GdH3 (P-3c1): theory against experiment

Lattice constant a. Calculations give 6.352 Å with PBEsol. Experiment gives 3.73 Å (hexagonal, metal-sublattice pseudo-cell, H/M 2.9-3.0, X-ray diffraction) and 6.466 Å (diffraction).

Bulk modulus. Calculations give 78.3 GPa with r2SCAN. In the lab it is 80 GPa (hcp, pressure derivative fixed at 4, X-ray compression).

Curie-Weiss temperature. Calculations give -13 K with r2SCAN. Experiment gives -3 K (polycrystal, inverse susceptibility).

Density. Calculations give 6.66 g/cm³ with r2SCAN. In the lab it is 6.57 g/cm³.

Lattice constant c. Calculations give 6.571 Å with PBEsol. Measurements give 6.717 Å (HoH3 type).

Volume. Calculations give 9.99 Å³/atom with r2SCAN. In the lab it is 10.13 Å³/atom (diffraction).